Computed values

hexagonal WSi₂; PBEsol (remark: without LO-TO splitting); highest zone-center phonon 419 cm⁻¹; vs expt.: WSi2 (I4/mmm): highest zone-centre phonon 450 cm⁻¹ (film, Raman scattering)
BaHCl (P63/mmc), on the lattice of SrHCl; PBEsol (remark: doubtful; without LO-TO splitting); highest zone-center phonon 1167 cm⁻¹
Cu₂AlGaO₄ (P-3m1); PBEsol (remark: without LO-TO splitting); highest zone-center phonon 775 cm⁻¹
ScSb3SeTe5, sheet; PET-OMAD-S (machine-learned potential) (remark: without LO-TO splitting); highest zone-center phonon 233 cm⁻¹
RuAg₂Co₃ (P3m1); MACE-MPA-0 (machine-learned potential) (remark: without LO-TO splitting); highest zone-center phonon 243 cm⁻¹
WPt (Pmma); EAM (force field) (remark: without LO-TO splitting); highest zone-center phonon 150 cm⁻¹
S (P3₁21), +0.8% biaxial strain in the (11-20) plane; PBE+D3(BJ) (remark: without LO-TO splitting); highest zone-center phonon 463 cm⁻¹; vs expt.: unstrained S (Fddd): highest zone-centre phonon 476.8 cm⁻¹ (vibrational spectroscopy below 20 K)
Cd2SeTe (R3m), -3% biaxial strain in the (0001) plane; PET-OMat-S (machine-learned potential) (remark: without LO-TO splitting); highest zone-center phonon 169 cm⁻¹
WTi₃Si₂V₂ (Pm); MACE-MPA-0 (machine-learned potential) (remark: doubtful; without LO-TO splitting); highest zone-center phonon 300 cm⁻¹
BiTeI, 2D sheet, +2% biaxial strain in its plane; r²SCAN (remark: without LO-TO splitting); highest zone-center phonon 147 cm⁻¹
Al₄SbPAs₂ (Pm); PET-MAD-S 1.6 (machine-learned potential) (remark: without LO-TO splitting); highest zone-center phonon 397 cm⁻¹
NaAuSe (P6₃/mmc); PBEsol (remark: without LO-TO splitting); highest zone-center phonon 147 cm⁻¹
rock-salt CsBr (Fm-3m), at 3 GPa; PBE (remark: without LO-TO splitting); highest zone-center phonon 98 cm⁻¹; vs expt.: CsBr (Pm-3m) at ambient pressure: highest zone-centre phonon 76.39 cm⁻¹ (measured phonon dispersion)
rocksalt ScN, +3% biaxial strain in the (111) plane; PET-MAD-S 1.6 (machine-learned potential) (remark: without LO-TO splitting); highest zone-center phonon 317 cm⁻¹; vs expt.: ScN (Fm-3m): highest zone-centre phonon 340.7 cm⁻¹ (film, spectroscopic ellipsometry)
CsLiCrO₄ (F-43m), +1.5% biaxial strain in the (111) plane; PET-MAD-S 1.6 (machine-learned potential) (remark: without LO-TO splitting); highest zone-center phonon 920 cm⁻¹
ZnSnO₂ (P4mm); SevenNet-0+D3(BJ) (machine-learned potential) (remark: doubtful: it relaxed to a cell whose proportions differ from the given one's by over 8%; without LO-TO splitting); highest zone-center phonon 472 cm⁻¹
ScInGa₂O₆ (Cm); MACE-MPA-0 (machine-learned potential) (remark: without LO-TO splitting); highest zone-center phonon 681 cm⁻¹
HCdOCl (P6₃mc), -1.2% uniaxial strain along [11-20]; PBE (remark: without LO-TO splitting); highest zone-center phonon 3647 cm⁻¹
zincblende ZnTe; MACE-MPA-0 (machine-learned potential) (remark: without LO-TO splitting); highest zone-center phonon 166 cm⁻¹; vs expt.: highest zone-centre phonon 177 cm⁻¹ (zinc blende, single crystal, 300 K, off-resonance Raman)
HgTe (P3221), +2.25% biaxial strain in the (0001) plane; r²SCAN (remark: without LO-TO splitting); highest zone-center phonon 180 cm⁻¹; vs expt.: HgTe (zinc blende, F-43m): highest zone-centre phonon 116 cm⁻¹ (film, 1.5 K, resonant Raman scattering)
BaEuSi4 (P-3m1); PET-OMat-S (machine-learned potential) (remark: without LO-TO splitting); highest zone-center phonon 403 cm⁻¹
HgZnS2 (P3m1); PET-OMAD-S (machine-learned potential) (remark: without LO-TO splitting); highest zone-center phonon 324 cm⁻¹
NbOS (Cmmm); SevenNet-0 (machine-learned potential) (remark: without LO-TO splitting); highest zone-center phonon 496 cm⁻¹
rocksalt HfC, -2% biaxial strain in the (001) plane; PET-OMat-S (machine-learned potential) (remark: without LO-TO splitting); highest zone-center phonon 438 cm⁻¹
rocksalt HfN, at 8 GPa; PBE (remark: without LO-TO splitting); highest zone-center phonon 517 cm⁻¹
Sn₂SSe (Pmn2₁); rVV10 (remark: without LO-TO splitting); highest zone-center phonon 242 cm⁻¹
tetragonal CsO₂ (I4/mmm); SevenNet-l3i5 (machine-learned potential) (remark: without LO-TO splitting); highest zone-center phonon 1109 cm⁻¹; vs expt.: highest zone-centre phonon 1136 cm⁻¹ (single crystal, Raman)
CuSe (P4/nmm), +0.8% biaxial strain in the (001) plane; LDA (remark: without LO-TO splitting); highest zone-center phonon 245 cm⁻¹; vs expt.: unstrained CuSe (hexagonal CuSe, P63/mmc): highest zone-centre phonon 262 cm⁻¹ (powder, micro-Raman spectroscopy)
niccolite (NiAs); PBE (remark: without LO-TO splitting); highest zone-center phonon 275 cm⁻¹
C (Fd-3m), -0.5% biaxial strain in the (001) plane; PBE+D4 (remark: without LO-TO splitting); highest zone-center phonon 1318 cm⁻¹; vs expt.: unstrained C (diamond, Fd-3m): highest zone-centre phonon 1332.3 cm⁻¹ (triply degenerate, only first-order mode, Raman)
ZrTaNb₅N₇ (Cm); MACE-MPA-0 (machine-learned potential) (remark: without LO-TO splitting); highest zone-center phonon 554 cm⁻¹
Cu₂PbPAs (P4mm); PET-OMAD-S (machine-learned potential) (remark: without LO-TO splitting); highest zone-center phonon 249 cm⁻¹